{"compound": "InAlPAs", "space_group": "P3m1", "method": "GGA-PBEsol", "average volume per atom [A^3/atom]": 24.1}
{"compound": "monoclinic YScSn₂", "space_group": "Pm, no. 6", "method": "MS-B86bl", "average volume per atom [A^3/atom]": 25.8}
{"compound": "hexagonal WV₄C₅", "space_group": "P6̄m2, no. 187", "method": "GGA-PBEsol", "average volume per atom [A^3/atom]": 9.3}
{"compound": "Sr2AlNbO6", "space_group": "Fm-3m", "method": "SevenNet-0 (machine-learned potential)", "average volume per atom [A^3/atom]": 12.2}
{"compound": "trigonal lithium fluorosilicate", "space_group": "P3̄1m, no. 162", "method": "PET-MAD-S 1.6 (machine-learned potential)", "average volume per atom [A^3/atom]": 9.0}
{"compound": "orthorhombic zinc metatitanate", "space_group": "Cmc2₁, no. 36", "method": "r2SCAN+rVV10", "average volume per atom [A^3/atom]": 10.4}
{"compound": "orthorhombic TaVNbRu", "space_group": "Imma, no. 74", "method": "optPBE-vdW", "average volume per atom [A^3/atom]": 15.9}
{"compound": "Be2Zn2Te3Se", "space_group": "C2", "method": "r²SCAN", "average volume per atom [A^3/atom]": 23.9}
{"compound": "hexagonal germanium oxide", "method": "HSE", "average volume per atom [A^3/atom]": 14.1, "expt.": "volume 13.53 Å³/atom (diffraction)"}
{"compound": "tetragonal ScAl₅N₆", "space_group": "P4̄m2, no. 115", "method": "MS1", "average volume per atom [A^3/atom]": 11.1}
{"compound": "laitakarite (Bi₄Se₃)", "system": "-4.5% uniaxial strain along [1-100]", "method": "HSE06+D3(BJ)", "average volume per atom [A^3/atom]": 28.4, "expt.": "unstrained Bi4Se3 (R-3m): volume 30.08 Å³/atom (diffraction)"}
{"compound": "MgCdSTe", "space_group": "R3m", "system": "+2% biaxial strain in the (0001) plane", "method": "r²SCAN", "average volume per atom [A^3/atom]": 29.5}